DFT results

We ran DFT (PBEsol) on SnAl3Y2Si (Cm) and found that its K0 is 81 GPa.
We ran DFT (PBE) on Hg2NaSI (P4/mmm) and found that its K0 is 22 GPa.
When Ga2InP2As (P3m1) is calculated with GFN1-xTB (tight binding), the K0 is 69 GPa.
When ordered Ta0.5Nb0.5N (P-3m1) is calculated with SevenNet-l3i5 (machine-learned potential), the K0 is 322 GPa.
When ordered Ba0.5Ca0.5Si2 (C2221) is calculated with PET-MAD-S 1.6 (machine-learned potential), the K0 is 57 GPa.
When CdZn4S5 (R3m) is calculated with MACE-MPA-0 (machine-learned potential), the K0 is 65 GPa.
We ran SevenNet-0 (machine-learned potential) on Ta2LiNaO6 (R3) and found that its K0 is 103 GPa.
We ran DFT (PBE) on GaInCu2O4 (Pnnm) and found that its K0 is 132 GPa.
When Co (Fm-3m) is calculated with MEAM (force field), the K0 is 195 GPa. Measurements on it find a bulk modulus of 182 GPa (300 K).
We ran MACE-MPA-0 (machine-learned potential) on PtPdSi2 (Pmn21) and found that its K0 is 165 GPa.
When Co6TiSi2Ge4 (P-6m2) is calculated with PET-OMat-S (machine-learned potential), the K0 is 180 GPa.
We ran SevenNet-l3i5 (machine-learned potential) on ordered Ta0.5Nb0.5 (Pm-3m) and found that its K0 is 185 GPa.
We ran MACE-MPA-0 (machine-learned potential) on Au4CaSrO8 (I-4) and found that its K0 is 88 GPa.
We ran PET-OMAD-S (machine-learned potential) on Pb2SSe (Pmn21) (remark: doubtful) and found that its K0 is 50 GPa.
We ran GFN1-xTB (tight binding) on In2AsP (P-4m2) and found that its K0 is 60 GPa.
We ran MACE-MPA-0 (machine-learned potential) on Ta2HfC3 (I4/mmm) and found that its K0 is 343 GPa.